Simulation summary

formula & symmetry & system & theory & remark & result & lab value \\
\hline
Sr$_5$N$_2$S$_2$ & C2/m & (010) surface plane, 9.7 Å film & r2SCAN & - & valence band maximum below the vacuum level 3.05 eV & - \\
magnesium scandium oxide (Mg$_2$Sc$_6$O) & Fm$\bar{3}$m & - & PBEsol & - & electronic DOS in a window of about ±0.2 eV centered on the Fermi energy 1.074 states/eV per atom; Voigt–Reuss–Hill shear modulus 43.07 GPa; Hill Young's modulus E$_H$ 106.1 GPa; C$_{11}$ 102.3 GPa; C$_{12}$ 47.49 GPa; C$_{44}$ 58.31 GPa & - \\
Cs2GeSb2 & C2/c & In substituting for Ge, 1 in 6 & PBEsol & - & energy of substitution 0.07 eV & - \\
uranium nitride (U$_2$N$_3$) & P$\bar{3}$m1 & - & r2SCAN & - & mean atomic volume 13.7 Å^3/atom & volume 13.82 Å³/atom (diffraction) \\
ordered In$_{0.625}$Al$_{0.375}$P$_{0.875}$Sb$_{0.125}$ & Pm & arsenic-for-phosphorus substitution (As$_\text{P}$) (site 7 of 7), 1 in 14 & PBEsol & - & energy of substitution 0.09 eV & - \\
rubidium lithium chromium bromide (Rb$_2$LiCrBr$_6$) & P$\bar{3}$m1 & (10$\bar{1}$0) surface plane, 18.9 Å film & r²SCAN+rVV10 & - & conduction band minimum below the vacuum level 3.81 eV & - \\
ordered Zr$_{0.5}$Ti$_{0.5}$TaSnTe$_6$ & P1 & - & HSE06 & doubtful: it includes the strain energy of another functional's geometry & ΔE$_f$ -0.47 eV atom⁻¹ & - \\
tantalum tungsten molybdenum phosphide (TaWMoP$_3$) & Pmm2 & neutral missing tantalum atom (v$_\text{Ta}$) (site 2 of 2), 48-atom cell, from the pure elements & PBEsol & - & E$_{form}$ 3.30 eV & - \\
SrMg2InSn & I4mm & (100) surface, 9.3 Å film & HSE06 & - & calculated band gap 0.00 eV & - \\
Sc-Hf-Pt compound ScHf$_2$Pt$_2$ & P4/mbm & neutral missing scandium atom (v$_\text{Sc}$), 30-atom cell, from the pure elements & LDA & doubtful: it includes the strain energy of another functional's geometry & E$_{form}$ 2.66 eV & - \\
Cl3 K2 Rb1 & Immm, No. 71 & (010) slab, slab thickness = 6.4 Å & PBEsol & - & surface energy 0.12 J/m2 & - \\
Sb$_2$S$_3$ & P2$_1$/c & arsenic-for-antimony substitution (As$_\text{Sb}$) (site 1 of 2), 1 in 16 & HSE06+D3(BJ) & - & calculated largest energy gap near the Fermi level 2.314 eV; calculated E$_{LUMO}$ − E$_{HOMO}$ 2.314 eV & undoped Sb2S3 (orthorhombic, Pnma): band gap 1.7 eV (300 K) \\